{"formula": "OPdSc3", "sg": "I4/mcm, tetragonal", "xc": "HSE06", "near-Fermi-level density of states (DOS, window half-width ≈ 0.2 eV) [states/eV per atom]": 0.579}
{"formula": "MnP-type AsCo", "xc": "HSE06", "volume [Å3/atom]": 12.8, "expt.": "volume 13.52 Å³/atom (diffraction)"}
{"formula": "GeO8Si2Sn", "sg": "Cmmm, orthorhombic", "xc": "r2SCAN+rVV10", "calculated electronic band gap [eV]": 3.52}
{"formula": "AlIn4P2Sb3", "sg": "Cm, monoclinic", "case": "+0.5% isotropic strain within the (001) plane", "xc": "PBEsol", "volume [Å3/atom]": 29.6}
{"formula": "Cd2PbRb2S4", "sg": "C2/m, monoclinic", "xc": "PBEsol", "calculated electronic band gap [eV]": 1.53}
{"formula": "BIn2NP2", "sg": "Cm, monoclinic", "case": "under uniaxial strain of -0.75% in the [001] direction", "xc": "HSE06", "calculated smallest valence-to-conduction band gap at the same k-point [eV]": 0.684, "E_strain [meV/atom]": 0.387, "uniaxial normal stress (compression negative) [GPa]": -0.971}
{"formula": "C2GeMo4Si3Sr2", "sg": "I4mm, tetragonal", "xc": "BEEF-vdW", "near-Fermi-level density of states (DOS, window half-width ≈ 0.4 eV) [states/eV per atom]": 0.491, "ΔE_mix vs. P4/mmm SrMo2Si2C and P4/mmm SrMo2Ge2C [meV/atom]": -0.433}
{"formula": "AsCd4P2Rb", "sg": "R-3m, rhombohedral", "case": "+1.5% isotropic strain within the (0001) plane", "xc": "MACE-MPA-0 (machine-learned potential)", "volume [Å3/atom]": 27.1}